- CdGeMg₂O₄ (space group Pmm2): r2SCAN+rVV10 (remark: doubtful: the gap is so narrow that the bands may be inverted) electron band mass 0.36 m0
- Hf₂P₂PdRu (space group I4̄2d): PET-MAD-S 1.6 (machine-learned potential) Voigt–Reuss–Hill shear modulus 45.31 GPa, Hill Young's modulus E_H 125.2 GPa, single-crystal elastic constant C11 211.6 GPa, single-crystal elastic constant C12 160.1 GPa, single-crystal elastic constant C13 152.9 GPa, single-crystal elastic constant C33 224.6 GPa
- Al₄GeS₁₀Zr (space group Amm2), (100) biaxial strain, ε = -0.5%: MN12-SX calculated lowest direct bandgap 1.383 eV
- Mo4MnGaSe8 (space group F-43m), -3% biaxial strain in the (111) plane, other dimensions held: DFT-PBEsol average nearest-neighbor distance ⟨d_NN⟩ 2.322 Å, distance from molybdenum to the closest atom in its first coordination shell 2.395 Å, largest Mo–ligand distance in the first coordination shell 2.404 Å
- Ni₇Pt₅ (space group Cm): DFT (r2SCAN) (remark: doubtful: it includes the strain energy of another functional's geometry) formation energy per atom -0.1 eV/atom
- Se₂Zr (space group P4/nmm): MS-B86bl calculated band gap 0.2 eV [measured: Se2Zr (P-3m1): band gap = 1.18 eV]
- Rb2InH5 (space group P4/mmm): DFT-PBEsol theoretical density 3.196 g/cm^3, average nearest-neighbor distance ⟨d_NN⟩ 2.191 Å, lattice constant a 6.170 Å, c 3.968 Å, avg. NN distance at the Rb site (10 neighbors) 2.985 Å
- F₆HgKLiRb (space group I4̄m2): SevenNet-0 (machine-learned potential) cell volume per atom 16 Å3/atom